Computed values

Calculations on rhombohedral yttrium sesquiselenide (space group R-3m) (lattice fixed to that of La2Se3) with PBE+D3(BJ) yield a single-crystal elastic constant C33 of 7.35 GPa, a single-crystal elastic constant C44 of 4.68 GPa and a Poisson's ratio (Voigt–Reuss–Hill average) of 0.123. As measured, unstrained Bi2ITe (R-3m) has a = 4.38 Å (XRD). Calculations on rhombohedral Bi2ITe (space group R-3m) (ε_biax = -0.75% in the (0001) plane) with PBE+D3(BJ) yield a cell length a of 4.362 Å, a c-axis lattice parameter of 53.04 Å, a crystal density of 7.666 g/cm³, an average nearest-neighbor distance of 3.101 Å, a smallest first-neighbour distance of iodine of 3.274 Å and a distance from iodine to the furthest atom in its first coordination sphere of 3.274 Å. With DFT (PBEsol), we obtain for rhombohedral C5Hf2Nb3 (space group R-3m) an average DOS within approximately ±0.2 eV of the Fermi level of 0.303 states/eV per atom. With r2SCAN meta-GGA, we obtain for orthorhombic GeHf2O8Sn (space group Cmm2) (at 6 GPa) an average electron effective mass of 0.46 m_e. With DFT (PBE), we obtain for rhombohedral CrS2Tl (space group R-3m) (remark: not the ground state) a largest single-site spin moment (m_max) of 2.549 Bohr magnetons. With DFT (PBEsol), we obtain for monoclinic ordered W0.75Mo0.25Te2 (space group Pm) (ε_biax = +3% in the (001) plane) an average DOS within approximately ±0.4 eV of the Fermi level of 0.347 states/eV per atom. Calculations on monoclinic FeNiSi2 (space group P21) (ε_biax = -1.5% in the (001) plane) with MACE-MPA-0 (machine-learned potential) yield a strain energy of 6.610 meV/atom and a mean in-plane stress (negative in compression) of -6.805 GPa. With DFT-LDA, we obtain for orthorhombic K2NbO6Sb (space group Pmm2) (ε_biax = -3% in the (100) plane) an average electron effective mass of 0.25 m_e. Calculations on rhombohedral S4Se3Zn7 (space group R3m) (ε_biax = -1.2% in the (0001) plane) with Stillinger-Weber (force field) yield a volume of 20.8 Å³ per atom. With DFT (PBE), we obtain for rhombohedral ordered In0.8Al0.2P (space group R3m) a hole effective mass (harmonic mean over directions) of 0.158 m_e. With r2SCAN meta-GGA, we obtain for monoclinic ordered Ge0.75Si0.25O2 (space group C2) (ε_biax = +0.8% in the (010) plane) a computed band gap E_g of 4.27 eV. With PBE+D3(BJ), we obtain for trigonal SSeW (space group P-3m1) (biaxially strained by +2% in the (0001) plane, cell otherwise fixed) an average nearest-neighbor distance of 2.466 Å, a smallest first-neighbour distance of selenium of 2.541 Å and a distance from selenium to the furthest atom in its first coordination sphere of 2.541 Å. With DFT (PBE), we obtain for monoclinic ordered Sc0.5Al0.5N (space group Cm) (+1.5% uniaxial strain parallel to [001]) a volume of 12.4 Å³ per atom. Calculations on cubic TaV2W (space group Fm-3m) with r2SCAN meta-GGA yield a volume of 15.2 Å³ per atom. Calculations on orthorhombic ordered CsCl0.25Br0.75 (space group Cmmm) (ε_biax = -0.5% in the (001) plane) with DFT (PBE) yield a volume of 40.6 Å³ per atom. Calculations on Li2TaNbO6 (space group R-3) (+0.5% uniaxial strain along [11-20]) with DFT (PBEsol) yield a computed band gap E_g of 2.82 eV.